## BaSc2Te4 (Cmcm)
DFT-r2SCAN results
incompressibility: 45 GPa

## V5O9 (C2/m)
DFT-r2SCAN results
incompressibility: 81 GPa

## Ca4GeSi (Pmc21)
r²SCAN+rVV10 results
incompressibility: 39 GPa

## MnFeSi2As2 (C2/m)
DFT-r2SCAN results
incompressibility: 82 GPa

## AsSeS (C2)
r²SCAN+D4 results
incompressibility: 15 GPa

## Ba2WO2N2 (C2/m)
DFT-r2SCAN results
incompressibility: 72 GPa

## ScZrRu4Al4 (Cmmm)
DFT-r2SCAN results
incompressibility: 178 GPa

## BaHfTi2N4 (P4/nmm)
DFT-PBEsol results
incompressibility: 142 GPa

## Cs6InGaNb8W8O48 (P1)
r²SCAN+U results
incompressibility: 99 GPa

## CaZr2ON2 (P4/nmm)
DFT-r2SCAN results
incompressibility: 193 GPa

## Li2Mg3Al2Te2Se5 (P-3m1)
DFT-r2SCAN results
incompressibility: 33 GPa

## D023-ZrGa3
DFT-r2SCAN results
incompressibility: 107 GPa

## B5CN4 (Pmma)
DFT-r2SCAN results
incompressibility: 372 GPa

## AcTaO4 (Cmc21)
DFT-r2SCAN results
incompressibility: 147 GPa

## MgCd2ZnTe4 (I-4)
r²SCAN+rVV10 results
incompressibility: 44 GPa

## Laves phase Mg2Ir3Si
DFT-r2SCAN results
incompressibility: 192 GPa

## Li18Zr9AsN17 (P3m1)
DFT-r2SCAN results
incompressibility: 122 GPa

## Tl4Ca8FeTiNb10O39 (P1)
r²SCAN+U results
incompressibility: 74 GPa

## CuV2O5 (P-1)
DFT-r2SCAN results
incompressibility: 152 GPa

## RbScHf2Te6 (P-31m)
r²SCAN+rVV10 results
incompressibility: 20 GPa

## CsMgSc23Hf6Se32S16 (P2/m)
r²SCAN+rVV10 results
incompressibility: 24 GPa

## strontium tungstate (SrWO4) (P21/c)
DFT-r2SCAN results
incompressibility: 55 GPa
measured: SrWO4 (scheelite, I41/a): bulk modulus = 63 GPa (powder, ADXRD in diamond-anvil cell)

## La2SbN (Cmcm)
DFT-r2SCAN results
incompressibility: 65 GPa

## platinum ditelluride (PtTe2) (R-3m)
r²SCAN+rVV10 results
incompressibility: 40 GPa

## Co2NiPt4Au2 (C2/m)
DFT-r2SCAN results
incompressibility: 191 GPa

## Sr2CaB2N4 (R-3m)
DFT-r2SCAN results
incompressibility: 81 GPa

## RbMgAs (P4/nmm)
DFT-r2SCAN results
incompressibility: 27 GPa

## Fe8Al2Si (C2/m)
DFT-r2SCAN results
incompressibility: 150 GPa

## Co3Be2Al (P-3m1)
DFT-r2SCAN results
incompressibility: 204 GPa

## Cu4S3 (P63/m)
DFT-PBEsol results
incompressibility: 66 GPa

## CsHf2Rh8Sb2 (P4/mmm)
DFT-r2SCAN results
incompressibility: 79 GPa

## LiCu2B3S6 (I-42d)
r²SCAN+rVV10 results
incompressibility: 110 GPa